First-principles data

orthorhombic zirconium vanadium carbide (ZrV<sub>3</sub>C<sub>4</sub>) [#25] by DFT (r2SCAN) -> lowest zone-center optical phonon frequency (negative if imaginary) 123.2 1/cm
tetragonal intermetallic PtCu [#129], cell parameters taken from PtAu by HISS+SOC -> density of states N(E) averaged over approximately E<sub>F</sub> ± 0.2 eV 0.411 states/eV per atom, average Fermi velocity 7.387 10⁵ m/s
cubic rubidium lithium gallium fluoride (Rb<sub>2</sub>LiGaF<sub>6</sub>) [#225] by DFT-PBEsol -> volume per atom 13.6 Å³ per atom; vs lab value: Rb2LiGaF6 (R-3m): volume = 14.17 Å³/atom (diffraction)
tetragonal CdK<sub>2</sub>GeSe<sub>4</sub> [#121] by DFT-PBEsol -> low-frequency dielectric constant 9.8
normal spinel Al<sub>2</sub>MgO<sub>4</sub>, -1.2% uniaxial deformation along [111] by DFT (LDA) -> volume per atom 9.2 Å³ per atom; vs lab value: unstrained Al2MgO4 (Fd-3m): volume = 9.87 Å³/atom (diffraction)
tetragonal intermetallic CoIn<sub>4</sub> [#139] by hybrid DFT (HSE06) (remark: doubtful: a missing or small moment may come from starting with too little spin, or none) -> formation energy per atom 0.21 eV/atom
TiTa2Mo3 [Cmm2] by DFT-PBEsol -> polycrystalline longitudinal sound velocity 5.133 km/s, transverse sound velocity v<sub>t</sub> of the polycrystalline aggregate 2.485 km/s, θ<sub>D</sub> from elastic constants 328.8 K
tetragonal magnesium antimonide (MgSb<sub>2</sub>) [#98] by DFT-PBEsol -> volume per atom 30.1 Å³ per atom
Sr2ZnO2I2 [C2/m] by HSE06+BSE -> index of refraction n at a wavelength of 589 nm accounting for electron-hole attraction 2.248
cubic intermetallic CuAl [#221], biaxially strained by +2.4% in the (001) plane, cell otherwise fixed by rSCAN -> density of states N(E) averaged over approximately E<sub>F</sub> ± 0.2 eV 0.316 states/eV per atom, average Fermi velocity 9.076 10⁵ m/s, direction-averaged in-plane stress σ<sub>ip</sub> (positive for tension) 4.854 GPa
Ca2HfZrSb2P2 [P2/m] by LAK (remark: doubtful: it includes the strain energy of another functional's geometry) -> excess enthalpy over a mechanical mixture of P2/m Ca<sub>2</sub>HfZrSb<sub>4</sub> and P2/m Ca<sub>2</sub>HfZrP<sub>4</sub> 131.9 meV atom⁻¹
monoclinic Hg<sub>3</sub>MgSeTe<sub>2</sub>S [#6] by WC -> volume per atom 28.9 Å³ per atom
MgLu3C [Pm-3m] by LAK -> density of states N(E) averaged over approximately E<sub>F</sub> ± 0.2 eV 0.757 states/eV per atom
L12 Al<sub>3</sub>Zr [#221], cell parameters taken from ZrPt<sub>3</sub> by DFT (r2SCAN) (remark: without LO-TO splitting) -> ω<sub>max</sub>(Γ) 360 1/cm
trigonal ordered Mg<sub>0.5</sub>Zn<sub>0.5</sub>S [#156], +1% uniaxial deformation along [1-100] by DFT-PBEsol -> E<sub>strained</sub> − E<sub>unstrained</sub> 0.441 meV atom⁻¹, longitudinal stress in uniaxial tension (+) or compression (−) 0.682 GPa
monoclinic tin tantalum niobium oxide (Sn<sub>2</sub>TaNbO<sub>7</sub>) [#8], uniaxial ε_[001] = +3%, ε<sub>⊥</sub> = 0 by DFT (r2SCAN) -> average nearest-neighbor distance 1.941 Å, minimum first-shell distance around Sn 2.181 Å
tetragonal strontium sulfide (SrS<sub>2</sub>) [#140] by hybrid DFT (HSE06) -> calculated min. direct gap 3.031 eV
hexagonal La2O3 [P-3m1], +1.6% biaxial strain in the (10-10) plane by DD-r2SCANH -> calculated min. direct gap 6.122 eV; vs lab value: La2O3 (C-form, Ia-3): optical gap = 5.6 eV (film, onset of strong absorption, UV absorption edge)
monoclinic CdPbBaO<sub>2</sub>Cl<sub>2</sub> [#8] by DFT-PBEsol -> lowest zone-center optical phonon frequency (negative if imaginary) 57.04 1/cm, orientationally averaged electronic relative permittivity ε<sub>r</sub>,∞ 4.319, mean long-wavelength refractive index 2.078
tetragonal iron hafnium silicide (Fe<sub>4</sub>HfSi<sub>3</sub>) [#123], biaxial ε<sub>∥</sub> = -1%, (001) plane by DFT-PBEsol -> volume per atom 11.2 Å³ per atom
tetragonal intermetallic SrLa<sub>2</sub>YRu [#123] by TPSS -> calculated E<sub>gap</sub> 0.00 eV
monoclinic ZnMgRb<sub>2</sub>STe<sub>2</sub> [#8] by hybrid DFT (HSE06) -> calculated E<sub>gap</sub> 2.98 eV
cubic intermetallic LiTiIrSn [#216] by PET-OMAD-S (machine-learned potential) -> bulk modulus K 146 GPa
tetragonal intermetallic ScAu<sub>3</sub>Al<sub>2</sub> [#123] by DFT-PBEsol -> density of states N(E) averaged over approximately E<sub>F</sub> ± 0.2 eV 0.417 states/eV per atom, polycrystalline shear modulus in the Voigt-Reuss-Hill approximation 29.23 GPa, isotropic Young's modulus in the Voigt–Reuss–Hill (VRH) scheme 81.60 GPa, elastic modulus C<sub>11</sub> 145.6 GPa, elastic modulus C<sub>12</sub> 124.5 GPa, elastic modulus C<sub>13</sub> 114.5 GPa
tetragonal RaAg<sub>2</sub>SiS<sub>4</sub> [#121] by DFT-PBEsol (remark: without LO-TO splitting) -> ω<sub>max</sub>(Γ) 503 1/cm
orthorhombic SnGeSSe [#59] by optB88-vdW -> volume per atom 25.6 Å³ per atom
tetragonal LuPO<sub>4</sub> [#125] by r2SCAN+D3(BJ) -> orientationally averaged electronic relative permittivity ε<sub>r</sub>,∞ 3.494, mean long-wavelength refractive index 1.869, Δn (n<sub>e</sub> − n<sub>o</sub>) -0.015; vs lab value: LuPO4 (I41/amd): refractive index = 1.675 (at 589 nm, in the basal plane)
ScCu2GaO4 [P-3m1] by PET-OMat-S (machine-learned potential) (remark: without LO-TO splitting) -> ω<sub>max</sub>(Γ) 718 1/cm
Ba2AlNbO6 [P4/mmm] by MACE-MPA-0 (machine-learned potential) -> volume per atom 13.4 Å³ per atom
rhombohedral calcium iridium silicide (Ca<sub>2</sub>Ir<sub>3</sub>Si) [#166] by DFT (r2SCAN) -> ρ<sub>0</sub> × λ (∥ c) 12.81 10⁻¹⁶ Ω m²
KNaSb2O4 [C2] by hybrid DFT (HSE06) (remark: doubtful: it includes the strain energy of another functional's geometry) -> excess enthalpy over a mechanical mixture of C2/c KSbO<sub>2</sub> and C2/c NaSbO<sub>2</sub> 8.581 meV atom⁻¹
cubic barium zirconium lead oxide (Ba<sub>4</sub>Zr<sub>3</sub>PbO<sub>12</sub>) [#229], -0.8% uniaxial deformation along [111] by hybrid DFT (HSE06) (remark: without LO-TO splitting) -> ω<sub>max</sub>(Γ) 775 1/cm